Simulation summary

- TaCr₅N₆ (P-6m2): PET-OMat-S (machine-learned potential) mean atomic volume 8.6 A^3/atom
- GdAu₂Al (Pnma): PBE+U mean atomic volume 20.5 A^3/atom
- HgZnTe2 (R3m), +3.6% biaxial strain in the (11-20) plane: MACE-MPA-0 (machine-learned potential) mean atomic volume 34.9 A^3/atom
- SnCu (R-3m): PET-OMat-S (machine-learned potential) mean atomic volume 19.1 A^3/atom [measured: SnCu (P63/mmc): volume = 19.33 Å³/atom (diffraction)]
- Ti₂Si₃C₃Sn₂ (R3m): SevenNet-0 (machine-learned potential) mean atomic volume 15.9 A^3/atom
- ScSbSeTe₂ (R3m), -2% biaxial strain parallel to (0001): PBE+D3(BJ) mean atomic volume 27.0 A^3/atom
- Ba₂TiTaO₆ (P4/mmm): DFT (LDA) mean atomic volume 12.8 A^3/atom
- ZrHfO₄ (I-4m2): PET-MAD-S 1.6 (machine-learned potential) mean atomic volume 14.2 A^3/atom
- rhombohedral bismuth (R-3m): DFT (LDA) mean atomic volume 33.9 A^3/atom [measured: volume = 35.38 Å³/atom (diffraction)]
- KPrH₂ (P-3m1), pressure: 1.5 GPa: DFT-r2SCAN (remark: doubtful) mean atomic volume 18.2 A^3/atom
- Li₄NbO₄ (I4/m), uniaxial strain ∥ [100]: -1.5%: PET-MAD-S 1.6 (machine-learned potential) mean atomic volume 10.5 A^3/atom
- Ru₂CoAl₃ (Pmmm): PET-OMat-S (machine-learned potential) mean atomic volume 13.0 A^3/atom
- Al₄P₂AsSb (Pmm2), uniaxial strain ∥ [100]: +1%: GFN1-xTB (tight binding) mean atomic volume 22.3 A^3/atom
- BiSb₃SeTe₅ (R3m), uniaxial strain ∥ [1-100]: -3%: PBE+D3(BJ) mean atomic volume 30.7 A^3/atom
- WMoAl₁₀ (P312), +2% biaxial strain parallel to (10-10): SevenNet-l3i5 (machine-learned potential) mean atomic volume 15.7 A^3/atom
- Pt7Au (Fm-3m): EAM (force field) mean atomic volume 15.3 A^3/atom